DFT results

PET-OMat-S (machine-learned potential) gives IrRuNi2Si4 (#6) a bulk modulus of 174 GPa. HSE03 gives LuSc2F9 (Cmmm) a theoretical band gap of 8.62 eV. PET-OMAD-S (machine-learned potential) gives Zr2NiZnAl2 (C2/m) (-3% biaxial strain in the (001) plane) a volume of 15.9 Å³ per atom. PBEsol gives β-copper mercury iodide (#121) a theoretical band gap of 0.55 eV. As measured, Cu2HgI4 (I-42m) has a band gap of 1.96 eV (film, optical measurement). GW (G₀W₀@PBE) gives 2H-SiC (P63mc) (+1% biaxial strain in the (11-20) plane) a theoretical smallest direct gap of 4.896 eV. Measurements on unstrained SiC (3C, F-43m) find a smallest direct gap of 5.8 eV (X5v-X1c critical point transition, assigned with band calculation, reflectivity). PBEsol predicts that ScBiFe2O6 (#146) (FM spin arrangement) has a volume of 11.0 Å³ per atom. rev-vdW-DF2 predicts that YAl4N5 (R-3m) (+2% biaxial strain in the (10-10) plane) has a theoretical band gap of 0.37 eV. GFN1-xTB (tight binding) gives Zr2Se3S (#8) (remark: doubtful: it relaxed to a cell whose proportions differ from the given one's by over 8%) a volume of 23.8 Å³ per atom. vdW-DF-cx gives AlBN2 (#38) (under 4 GPa pressure) a theoretical band gap of 1.91 eV. r2SCAN+D3(BJ) predicts that Ag6InSn (#123) has a density of states within about 0.2 eV of the Fermi level of 0.291 states/eV per atom. SCAN gives MnCuAl4 (I422) a density of states within about 0.2 eV of the Fermi level of 0.283 states/eV per atom, a spin polarisation near the Fermi level of 45.51 % and a largest spin moment on one atom of 1.828 μB. MS2 gives LaYRu4Sb4 (C2/m) a density of states within about 0.2 eV of the Fermi level of 0.427 states/eV per atom. EAM (force field) gives PdAu4 (#12) (under biaxial strain of +1.5% in the (010) plane) a volume of 16.7 Å³ per atom. PBEsol gives HZO (#123) a static dielectric constant of 36.8. Experimentally, Hf0.5Zr0.5O2 (alloy, mixed orthorhombic/tetragonal) has a static permittivity of 61 (298 K, 10 nm ALD film, oxygen-deficient (0.1 s ozone dose), 1 kHz, zero bias, small-signal capacitance). PBEsol predicts that LaLuAl2O6 (#44) has a theoretical band gap of 4.36 eV. PBEsol predicts that lanthanum lutetium oxide (#11) (remark: without LO-TO splitting) has a highest zone-center phonon frequency of 555 cm⁻¹.